cubic perovskite SrSiO3, 10 GPa
functional: DFT (r2SCAN)
unit cell dimension a: 3.609 Å
mass per unit volume: 5.782 g/cm3
average nearest-neighbour interatomic distance: 1.954 Å
experimental value: SrSiO3 (hexagonal SrSiO3) at ambient pressure: density 3.65 g/cm³ (single crystal)

zinc-blende CdSe (F-43m)
functional: DFT (r2SCAN)
unit cell dimension a: 6.143 Å
mass per unit volume: 5.484 g/cm3
average nearest-neighbour interatomic distance: 2.660 Å
average nearest-neighbor distance around Se (CN = 4): 2.660 Å
experimental value: a = 6.05 Å (cubic, 300 K), density 5.674 g/cm³ (sphalerite)

trigonal Pt3TeS3Se2 (P3m1, #156)
functional: r2SCAN+D3(BJ)
unit cell dimension a: 3.698 Å
lattice parameter c: 15.28 Å
mass per unit volume: 8.876 g/cm3
average nearest-neighbour interatomic distance: 2.473 Å

AgC2N3 (Pnma), -1% biaxial strain in the (001) plane
functional: DFT (r2SCAN)
unit cell dimension a: 15.88 Å
b: 3.505 Å
lattice parameter c: 6.297 Å
mass per unit volume: 3.295 g/cm3
average nearest-neighbour interatomic distance: 1.336 Å
shortest C–neighbor distance in the first coordination shell: 1.166 Å
experimental value: AgC2N3 (Pnma): a = 16.133, b = 3.612, c = 5.983 Å (diffraction, on the paper's own axes)

L12 TiIr3 (Pm-3m), at 10 GPa
functional: DFT (r2SCAN)
unit cell dimension a: 3.814 Å
mass per unit volume: 18.70 g/cm3
average nearest-neighbour interatomic distance: 2.697 Å
shortest Ti–neighbor distance in the first coordination shell: 2.697 Å
maximum first-shell bond length around titanium: 2.697 Å
volume strain εV: -2.882 %
experimental value: TiIr3 (AuCu3 type, Pm-3m) at ambient pressure: a = 3.85 Å

rhombohedral Al2Sc5N7 (R-3m, #166)
functional: DFT (r2SCAN)
unit cell dimension a: 3.101 Å
lattice parameter c: 52.90 Å
mass per unit volume: 4.262 g/cm3
average nearest-neighbour interatomic distance: 2.175 Å
shortest Al–neighbor distance in the first coordination shell: 2.115 Å
maximum first-shell bond length around aluminum: 2.115 Å

orthorhombic Mn2PrSiGe (Cmcm, #63)
functional: DFT-PBEsol
remark: doubtful: the run may have ended in a false, metastable or unconverged electronic or spin state
unit cell dimension a: 5.547 Å
lattice parameter c: 5.543 Å
mass per unit volume: 7.309 g/cm3
average nearest-neighbour interatomic distance: 2.487 Å

GaAlIn2PAs3 (Pmm2)
functional: DFT (r2SCAN)
unit cell dimension a: 4.111 Å
b: 8.249 Å
lattice parameter c: 5.858 Å
mass per unit volume: 4.866 g/cm3
average nearest-neighbour interatomic distance: 2.477 Å

tetragonal ordered Mg0.5Hg0.5Se (I-42d, #122)
functional: hybrid DFT (HSE06)
unit cell dimension a: 6.045 Å
lattice parameter c: 12.19 Å
mass per unit volume: 5.709 g/cm3
average nearest-neighbour interatomic distance: 2.602 Å
average nearest-neighbor distance around Hg (CN = 4): 2.674 Å

tetragonal MnY2Mg3 (P4/mmm, #123)
functional: DFT-PBEsol
unit cell dimension a: 3.437 Å
lattice parameter c: 11.86 Å
mass per unit volume: 3.623 g/cm3
average nearest-neighbour interatomic distance: 3.070 Å
average nearest-neighbor distance around Mg (CN = 12): 3.218 Å

orthorhombic Ag2Pt5Pd (Immm, #71), uniaxially strained by +0.8% along [001]
functional: DFT (r2SCAN)
unit cell dimension a: 5.519 Å
b: 5.536 Å
lattice parameter c: 8.177 Å
mass per unit volume: 17.25 g/cm3
average nearest-neighbour interatomic distance: 2.759 Å
shortest Ag–neighbor distance in the first coordination shell: 2.759 Å

zincblende MgSe
functional: DFT (r2SCAN)
unit cell dimension a: 5.947 Å
mass per unit volume: 3.261 g/cm3
average nearest-neighbour interatomic distance: 2.575 Å
shortest Se–neighbor distance in the first coordination shell: 2.575 Å
maximum first-shell bond length around selenium: 2.575 Å
experimental value: MgSe (cubic): density 4.2 g/cm³

hexagonal ordered Cs0.5Rb0.5LaO2 (P-6m2, #187)
functional: DFT (r2SCAN)
unit cell dimension a: 3.751 Å
lattice parameter c: 13.43 Å
mass per unit volume: 5.685 g/cm3
average nearest-neighbour interatomic distance: 2.619 Å

orthorhombic ordered Si0.5Ge0.5 (Imm2, #44), 2 GPa
functional: DFT (r2SCAN)
unit cell dimension a: 3.891 Å
b: 6.717 Å
lattice parameter c: 6.727 Å
mass per unit volume: 3.805 g/cm3
average nearest-neighbour interatomic distance: 2.360 Å
shortest Si–neighbor distance in the first coordination shell: 2.352 Å

Fe2Pt2Ga (C2/m)
functional: DFT-PBEsol
unit cell dimension a: 8.387 Å
b: 3.720 Å
lattice parameter c: 5.830 Å
mass per unit volume: 14.13 g/cm3
average nearest-neighbour interatomic distance: 2.579 Å
average nearest-neighbor distance around Ga (CN = 12): 2.668 Å

Au3NbSeTe3 (R3m)
functional: DFT (r2SCAN)
unit cell dimension a: 8.705 Å
lattice parameter c: 11.02 Å
mass per unit volume: 7.896 g/cm3
average nearest-neighbour interatomic distance: 2.616 Å

hexagonal GaHf2C (P6_3/mmc, #194)
functional: DFT (r2SCAN)
unit cell dimension a: 3.279 Å
lattice parameter c: 13.92 Å
mass per unit volume: 11.24 g/cm3
average nearest-neighbour interatomic distance: 2.432 Å

trigonal Ga6P3As2Sb (P3m1, #156)
functional: DFT (r2SCAN)
unit cell dimension a: 3.971 Å
lattice parameter c: 19.70 Å
mass per unit volume: 4.833 g/cm3
average nearest-neighbour interatomic distance: 2.409 Å

rhombohedral AlBAs2 (R3m, #160), (0001) plane strained biaxially by +2%
functional: DFT-PBEsol
unit cell dimension a: 3.751 Å
lattice parameter c: 18.48 Å
mass per unit volume: 4.152 g/cm3
average nearest-neighbour interatomic distance: 2.195 Å
shortest Al–neighbor distance in the first coordination shell: 2.378 Å
maximum first-shell bond length around aluminum: 2.466 Å

tetragonal InSc2YN (P4/mmm, #123)
functional: DFT (r2SCAN)
unit cell dimension a: 4.503 Å
lattice parameter c: 4.750 Å
mass per unit volume: 5.305 g/cm3
average nearest-neighbour interatomic distance: 2.463 Å

hexagonal GaFe3Si2 (P6/mmm, #191), (0001) plane strained biaxially by -1.6%
functional: DFT (r2SCAN)
unit cell dimension a: 4.837 Å
lattice parameter c: 3.895 Å
mass per unit volume: 6.174 g/cm3
average nearest-neighbour interatomic distance: 2.400 Å
shortest Si–neighbor distance in the first coordination shell: 2.396 Å
maximum first-shell bond length around silicon: 2.396 Å

tetragonal Zn3NbTi2 (P4/mmm, #123)
functional: DFT (r2SCAN)
unit cell dimension a: 2.828 Å
lattice parameter c: 11.55 Å
mass per unit volume: 6.912 g/cm3
average nearest-neighbour interatomic distance: 2.765 Å

orthorhombic AgAu3 (Pmm2, #25), 4.5 GPa
functional: DFT (r2SCAN)
unit cell dimension a: 2.880 Å
b: 4.760 Å
lattice parameter c: 4.954 Å
mass per unit volume: 17.08 g/cm3
average nearest-neighbour interatomic distance: 2.862 Å
shortest Au–neighbor distance in the first coordination shell: 2.859 Å

orthorhombic Bi2O2S (Pnnm, #58), 8 GPa
functional: DFT (r2SCAN)
unit cell dimension a: 3.761 Å
b: 11.65 Å
lattice parameter c: 3.760 Å
mass per unit volume: 9.721 g/cm3
average nearest-neighbour interatomic distance: 2.441 Å
shortest S–neighbor distance in the first coordination shell: 3.122 Å
experimental value: Bi2O2S (Pnnm): a = 3.874 Å (X-ray diffraction, on the paper's own axes)

tetragonal Co8B3C (P422, #89)
functional: DFT-PBEsol
unit cell dimension a: 4.863 Å
lattice parameter c: 4.218 Å
mass per unit volume: 8.589 g/cm3
average nearest-neighbour interatomic distance: 2.078 Å

cubic InIrZrMg (F-43m, #216)
functional: DFT (r2SCAN)
unit cell dimension a: 6.597 Å
mass per unit volume: 9.777 g/cm3
average nearest-neighbour interatomic distance: 2.856 Å
shortest Ir–neighbor distance in the first coordination shell: 2.856 Å
maximum first-shell bond length around iridium: 2.856 Å

tetragonal PdCo2Mn (P4mm, #99), 3 GPa
functional: DFT (r2SCAN)
unit cell dimension a: 2.765 Å
lattice parameter c: 6.589 Å
mass per unit volume: 9.205 g/cm3
average nearest-neighbour interatomic distance: 2.475 Å
shortest Co–neighbor distance in the first coordination shell: 2.355 Å
maximum first-shell bond length around cobalt: 2.962 Å

HfTiN2O (I4mm), -1.6% biaxial strain in the (110) plane
functional: DFT (r2SCAN)
unit cell dimension a: 3.869 Å
lattice parameter c: 10.23 Å
mass per unit volume: 5.863 g/cm3
average nearest-neighbour interatomic distance: 1.909 Å
shortest O–neighbor distance in the first coordination shell: 1.768 Å
maximum first-shell bond length around oxygen: 1.945 Å

monoclinic Hf3S4Se2 (Cm, #8)
functional: r2SCAN+rVV10
unit cell dimension a: 13.60 Å
b: 3.671 Å
lattice parameter c: 8.746 Å
mass per unit volume: 6.488 g/cm3
average nearest-neighbour interatomic distance: 2.564 Å
conventional-cell β: 105.5 deg

wurtzite AlAs, uniaxially strained by -2.4% along [0001]
functional: DFT (r2SCAN)
unit cell dimension a: 4.023 Å
lattice parameter c: 6.428 Å
mass per unit volume: 3.756 g/cm3
average nearest-neighbour interatomic distance: 2.435 Å
shortest As–neighbor distance in the first coordination shell: 2.435 Å
maximum first-shell bond length around arsenic: 2.450 Å
experimental value: unstrained AlAs (cubic, F-43m): density 3.76 g/cm³ (300 K)

monoclinic ordered Hf0.5Zr0.5SeTe (C2/m, #12), (100) plane strained biaxially by -2.4%
functional: r2SCAN+D3(BJ)
unit cell dimension a: 14.68 Å
b: 3.779 Å
lattice parameter c: 6.534 Å
mass per unit volume: 6.870 g/cm3
average nearest-neighbour interatomic distance: 2.725 Å
shortest Hf–neighbor distance in the first coordination shell: 2.651 Å

Y6In2GaP3 (C2/m), +1% biaxial strain in the (010) plane
functional: DFT (r2SCAN)
unit cell dimension a: 6.861 Å
b: 11.68 Å
lattice parameter c: 8.121 Å
mass per unit volume: 4.921 g/cm3
average nearest-neighbour interatomic distance: 2.881 Å
shortest Y–neighbor distance in the first coordination shell: 2.770 Å